DFT results

lead cadmium selenide (PbCd2Se3) (P21/m, #11) was studied in DFT (LDA) (remark: doubtful: the gap is so narrow that the bands may be inverted), where its directional harmonic mean hole mass ⟨1/mh*⟩⁻¹ equals 0.401 m_e. Y2Pd6In intermetallic (P-3m1, #164) was studied in hybrid DFT (HSE06), where its E_form equals -0.9 eV/atom. ordered Ta0.5Nb1.5NiSi2 (Cm, #8) was studied in DFT (LDA) (remark: doubtful: it includes the strain energy of another functional's geometry), where its E_form equals -0.8 eV/atom. Within PET-OMat-S (machine-learned potential), NbV4Pd5 intermetallic (P4/mmm, #123) is found to have a C44 of 110.9 GPa, a Poisson's ratio (Hill) of 0.292, a longitudinal wave velocity of the polycrystalline aggregate of 5.694 km/s, a transverse sound velocity vt of the polycrystalline aggregate of 3.086 km/s and a Debye temperature from elastic constants of 418.9 K. A two-dimensional structure of InI3 (indium(III) iodide) was studied in DFT-PBEsol, where its electron band mass equals 1.09 m_e. Within rVV10, PuOI (P4/nmm) is found to have a magnetic moment per atom of 1.7 μB per atom. SrSiNbVO8 (P3, #143) was studied in mBEEF, where its electron band mass equals 4.63 m_e. La2Rh3Al intermetallic (R-3m, #166) was studied in MACE-MPA-0 (machine-learned potential), where its K0 equals 111 GPa. Within DFT-PBEsol, KCO2H (Cmcm, #63) (-2% isotropic strain within the (100) plane) is found to have a directional harmonic mean hole mass ⟨1/mh*⟩⁻¹ of 2.487 m_e, a median optical transition energy E_med of 12.00 eV, a total energy per atom referenced to zero strain of 1.517 meV atom⁻¹ and a mean in-plane stress (negative in compression) of -0.681 GPa. tantalum niobium tungsten carbide (Ta3NbW2C3) (P3m1, #156) was studied in SCAN (remark: doubtful: it includes the strain energy of another functional's geometry), where its E_form equals -0.4 eV/atom. Sn3GeSi8 (Cm, #8) (under uniaxial strain of -1.5% in the [001] direction) was studied in GFN1-xTB (tight binding), where its total energy per atom referenced to zero strain equals 1.048 meV atom⁻¹ and its tension-positive uniaxial stress equals -0.989 GPa. Ca2Pd3AgGa4 (P-4m2) (+0.5% biaxial strain in the (001) plane) was studied in PET-OMAD-S (machine-learned potential), where its total energy per atom referenced to zero strain equals 0.135 meV atom⁻¹ and its mean in-plane stress (negative in compression) equals 0.227 GPa. Ru3Si (Fm-3m) was studied in DFT (LDA), where its DOS near EF (about ±0.2 eV) equals 1.548 states/eV per atom, its average electron speed at the Fermi level equals 2.234 10⁵ m/s, its spin polarization near EF equals 7.93 % and its maximum local spin moment equals 0.668 Bohr magnetons. Within vdW-DF-C09, iron niobium sulfide (FeNb2S6) (Cm, #8) (under uniaxial strain of -1.6% in the [010] direction) (remark: doubtful) is found to have a directional harmonic mean hole mass ⟨1/mh*⟩⁻¹ of 2.394 m_e. Within DFT (r2SCAN), NbNi7 intermetallic (Fm-3m, #225) is found to have a magnetic moment per atom of 0.3 μB per atom. As measured, BiNbO4 (P-1) has a band gap of 3.36 eV (powder, diffuse reflectance). BiNbO4 (P-1) was studied in hybrid DFT (HSE06), where its calculated band gap equals 3.8 eV. Within hybrid DFT (HSE06), Cs2MgSi (Cmcm) (remark: doubtful: it includes the strain energy of another functional's geometry) is found to have an E_form of 0.1 eV/atom. SbGaN2 (R-3m, #166) was studied in DFT (r2SCAN), where its calculated band gap equals 0.0 eV. beryllium copper sulfide (BeCu4S5) (R3m, #160) ((11-20) biaxial strain, ε∥ = +1%, ε⊥ = 0) was studied in PBEsol+DMFT, where its maximum long-time d-shell magnetic moment in the paramagnetic phase equals 0.033 Bohr magnetons, its maximum short-time (τ = 0) d-shell moment equals 0.562 Bohr magnetons and its effective mass enhancement equals 1.039. Within DFT-PBEsol, ScMnGa intermetallic (P4/nmm, #129) is found to have an atomic volume of 17 A^3/atom. ordered BeS0.5Se0.5 (I-42d, #122) (-3% isotropic strain within the (100) plane) was studied in GLLB-SC, where its calculated Eg (direct) equals 3.999 eV. strontium gallium tantalum selenide (SrGaTaSe5) (C2/c, #15) was studied in DFT-PBEsol (remark: without LO-TO splitting), where its highest optical phonon frequency at Γ equals 292 cm^-1. HgPbTe2 (P-4m2) was studied in r²SCAN+rVV10, where its E_form equals -0.1 eV/atom. PdPt2BiTe (P21/m) was studied in PET-OMat-S (machine-learned potential) (remark: doubtful: it relaxed to a cell whose proportions differ from the given one's by over 8%), where its Voigt–Reuss–Hill shear modulus equals 16.09 GPa, its Young's modulus E in the Hill approximation equals 43.66 GPa, its Poisson's ratio (Hill) equals 0.357, its longitudinal wave velocity of the polycrystalline aggregate equals 2.374 km/s, its transverse sound velocity vt of the polycrystalline aggregate equals 1.120 km/s and its Debye temperature from elastic constants equals 134.8 K. Bi2S2Te (Immm, #71) was studied in rev-vdW-DF2, where its Voigt–Reuss–Hill shear modulus equals 9.19 GPa, its Young's modulus E in the Hill approximation equals 25.36 GPa, its Poisson's ratio (Hill) equals 0.379, its longitudinal wave velocity of the polycrystalline aggregate equals 2.814 km/s and its transverse sound velocity vt of the polycrystalline aggregate equals 1.240 km/s. NiCu intermetallic (P3m1, #156) (under 2 GPa) was studied in DFT (LDA), where its DOS near EF (about ±0.2 eV) equals 1.125 states/eV per atom, its average electron speed at the Fermi level equals 2.506 10⁵ m/s, its spin polarization near EF equals -55.48 % and its maximum local spin moment equals 0.390 Bohr magnetons. AsF3 (arsenic trifluoride) (Ama2, #40) was studied in HSE06+D3, where its density ρ equals 3.196 g/cm³, its nearest-neighbor distance averaged over all atoms equals 1.748 Å and its a-axis lattice constant equals 7.195 Å. FePd2Rh (I-4m2) was studied in SevenNet-l3i5 (machine-learned potential), where its E_form equals 0.1 eV/atom. Within DFT (r2SCAN), Ti (titanium) (Pm-3n, #223) is found to have a magnetic moment per atom of 0.9 μB per atom. Within SCAN+rVV10, indium niobium fluoride (InNbF5) (Imma, #74) is found to have a DOS near EF (about ±0.4 eV) of 0.421 states/eV per atom. perovskite thallium manganese fluoride (under uniaxial strain of -2% in the [001] direction) was studied in DFT-PBEsol, where its electron band mass equals 0.47 m_e. AlGaN2 (P3m1) was studied in DFT-PBEsol, where its atomic volume equals 11 A^3/atom.